DFT results

DFT-PBE predicts that rhombohedral ordered Sc0.5In0.5N (space group R-3m) (at 2 GPa) has a low-frequency dielectric constant of 47.
DFT-r2SCAN gives GeSiO4 (space group P2) (-1.5% uniaxial strain along [001]) a low-frequency dielectric constant of 5.
DFT (LDA) gives monoclinic ordered SrI0.25Cl1.75 (space group Pm) a low-frequency dielectric constant of 11.
DFT (LDA) gives orthorhombic ordered Ge1.5Si1.5N4 (space group Imm2) a low-frequency dielectric constant of 14.
DFT-PBEsol gives tetragonal ZrTiCo2As2 (space group P-4m2) a low-frequency dielectric constant of 29.
DFT-PBE gives tetragonal LuBi2O4Cl (space group P4/mmm) (-1.5% biaxial strain in the (001) plane, other dimensions held) a low-frequency dielectric constant of 23.
DFT-PBE predicts that M'-YTaO4 (space group P2/c) (+1.6% biaxial strain in the (001) plane, other dimensions held) has a low-frequency dielectric constant of 23.
PBE+D3(BJ) predicts that monoclinic CaZnCl4 (space group P2/m) has a low-frequency dielectric constant of 11.
DFT-PBEsol predicts that cubic Hf3N4 (space group I-43d) has a low-frequency dielectric constant of 14. Experiment gives Hf3N4 (amorphous) a static permittivity of 30 (film, grown by atomic layer deposition).
DFT-PBEsol gives orthorhombic HfSn3O8 (space group Pmmm) (+4.5% biaxial strain in the (010) plane, other dimensions held) (remark: doubtful) a low-frequency dielectric constant of 21.
PBE+D3(BJ) gives boehmite (HAlO2) (space group Cmc21) a low-frequency dielectric constant of 8.
DFT-PBEsol gives trigonal ordered Ga0.25Al0.75N (space group P3m1) (-1.5% biaxial strain in the (0001) plane, other dimensions held) a low-frequency dielectric constant of 9.
DFT-PBEsol gives elpasolite Cs2LiYCl6 (space group Fm-3m) a low-frequency dielectric constant of 10.
PBE+D3(BJ) predicts that KAgBr2 (space group P-3m1) has a low-frequency dielectric constant of 8.
PBE+D3(BJ)+U gives RbMg2AsS (space group I-4m2) (remark: doubtful) a low-frequency dielectric constant of 9.
DFT-r2SCAN predicts that CsNaSe (space group F-43m) has a low-frequency dielectric constant of 10.
DFT-PBE predicts that TiPtSi (space group F-43m) has a low-frequency dielectric constant of 23.
DFT-PBEsol gives La2Si2O7 (space group P21/m) a low-frequency dielectric constant of 11.
DFT-PBEsol gives orthorhombic ordered AlP0.75As0.25 (space group Amm2) a low-frequency dielectric constant of 11.
PBE+D3(BJ) predicts that WMoS3Se (space group P3m1) (-3% uniaxial strain along [0001]) (remark: doubtful) has a low-frequency dielectric constant of 14.
DFT-r2SCAN gives monoclinic ordered Hf0.5Ti0.5O2 (space group Cm) a low-frequency dielectric constant of 39. Experiment gives Hf0.5Ti0.5O2 (phase not stated) a static permittivity of 34.6 (ceramic, furnace-cooled (low) form).
DFT-PBE predicts that hexagonal InAlO3 (space group P63/mmc) (on the lattice of InGaO3) has a low-frequency dielectric constant of 13.
DFT-PBEsol predicts that zinc blende AlN (+2.25% biaxial strain in the (111) plane, other dimensions held) has a low-frequency dielectric constant of 9. In experiments on AlN (F-43m), the static permittivity is 8.07 (film, from the ellipsometric dielectric function).
DFT-PBE gives MgO (+1.6% biaxial strain in the (111) plane) a low-frequency dielectric constant of 12. Experimentally, unstrained MgO (Fm-3m) has a static permittivity of 9.8 (bulk).
DFT-PBEsol gives CsMgF3 (space group Pm-3m) a low-frequency dielectric constant of 7.
DFT (LDA) predicts that B1 AgCl (+2% biaxial strain in the (001) plane, other dimensions held) has a low-frequency dielectric constant of 13. In experiments on unstrained AgCl (Fm-3m), the static permittivity is 11.2 (298 K).
DFT-PBEsol gives cubic perovskite RbZnF3 (space group Pm-3m) (+0.75% shear strain between [110] and [001]) a low-frequency dielectric constant of 8.
DFT-PBEsol predicts that rhombohedral Li5NCl2 (space group R-3m) (-0.75% uniaxial strain along [1-100]) has a low-frequency dielectric constant of 10.
DFT-PBE predicts that GaN has a low-frequency dielectric constant of 11. In experiments on it, the static permittivity is 9 (300 K).
DFT-PBE predicts that ZnSe (remark: doubtful) has a low-frequency dielectric constant of 11. When ZnSe (F-43m) is measured, the static permittivity is 9.1 (unclamped).
DFT-PBE predicts that zinc-blende CdTe (space group F-43m) (remark: doubtful) has a low-frequency dielectric constant of 13. When CdTe (F-43m) is measured, the static permittivity is 10.2 (zincblende, 300 K).
DFT-PBEsol predicts that tetragonal ordered Cd0.5Zn0.5S (space group P-4m2) has a low-frequency dielectric constant of 10.